Computed values

Calculations on ordered MgSn0.5Ge0.5AsP (C2) with r2SCAN yield a volume of 24.8 Å³ per atom.
With MACE-MPA-0 (machine-learned potential), we obtain for HfPtZn4 (P6/mmm) a volume of 15.5 Å³ per atom.
With PET-OMat-S (machine-learned potential), we obtain for Zr7Mo (P4/mmm) a volume of 21.8 Å³ per atom.
When LaAlO3 (Pm-3m) is measured, the volume is 11.11 Å³/atom (diffraction). Calculations on LAO (Imma) with HISS yield a volume of 10.7 Å³ per atom.
In experiments on CdGa2Se4 (I-4), the volume is 25.28 Å³/atom (diffraction). With HSE06, we obtain for CdGa2Se4 (P-42m) a volume of 26.3 Å³ per atom.
With PBEsol+D3, we obtain for K4H2ClBr (P2/m) (ε_biax = -3% in the (001) plane) a volume of 26.3 Å³ per atom.
As measured, unstrained PtSe2 (P-3m1) has a volume of 20.18 Å³/atom (diffraction). Calculations on 1T-platinum diselenide (+1% strain applied along the [11-20] axis) with LDA (remark: doubtful: it relaxed to a cell whose proportions differ from the given one's by over 8%) yield a volume of 19.3 Å³ per atom.
With PBEsol, we obtain for AuAlS2 (I-42d) a volume of 20.4 Å³ per atom.
With PET-OMAD-S (machine-learned potential), we obtain for W3Zn2CdGe6 (Fmmm) a volume of 15.6 Å³ per atom.
Experimentally, unstrained PbTe (Fm-3m) has a volume of 33.73 Å³/atom (diffraction). With LDA, we obtain for lead(II) telluride (P63/mmc) (-1.6% strain applied along the [11-20] axis) a volume of 33.0 Å³ per atom.
Calculations on Mg4RhZn (P4/mmm) with PBEsol yield a volume of 17.7 Å³ per atom.
With PBEsol, we obtain for HfThCl8 (I-4m2) (+1% biaxial strain in the (110) plane) a volume of 24.7 Å³ per atom.
With BEEF-vdW, we obtain for TaRuZnNi (Pmmm) a volume of 14.2 Å³ per atom.
With MACE-MPA-0 (machine-learned potential), we obtain for Sc2GeO (P63/mmc) a volume of 15.5 Å³ per atom.
When Sc2Si2O7 (C2/m) at ambient pressure is measured, the volume is 11.47 Å³/atom (diffraction). Calculations on thortveitite (scandium disilicate) (C2/m) (at p = 3 GPa) with r2SCAN yield a volume of 11.4 Å³ per atom.
Calculations on ordered K0.25Rb0.75IBr0.5Cl0.5 (P1) with r2SCAN yield a volume of 42.9 Å³ per atom.
With r2SCAN, we obtain for Ta3W6NbMo2 (Immm) a volume of 16.4 Å³ per atom.
Measurements on MgS (Fm-3m) find a volume of 17.61 Å³/atom (diffraction). Calculations on magnesium sulphide (R3m) with PBEsol yield a volume of 22.6 Å³ per atom.
With r2SCAN, we obtain for zinc silicon nitride (P3m1) (+0.75% strain applied along the [11-20] axis) a volume of 10.5 Å³ per atom.
Calculations on Hf3Se4Te2 (C2/m) with optPBE-vdW yield a volume of 28.5 Å³ per atom.
With SG4, we obtain for titanium aluminide (P-6m2) a volume of 16.3 Å³ per atom.
With HSE06, we obtain for NbMoCN (R3m) (at p = 2.5 GPa) a volume of 10.5 Å³ per atom.
Calculations on ordered Mg0.5Zn0.5Te (I-42d) with LDA yield a volume of 29.4 Å³ per atom.
With MACE-MPA-0 (machine-learned potential), we obtain for Ag2Ga2TeS3 (C2) a volume of 24.4 Å³ per atom.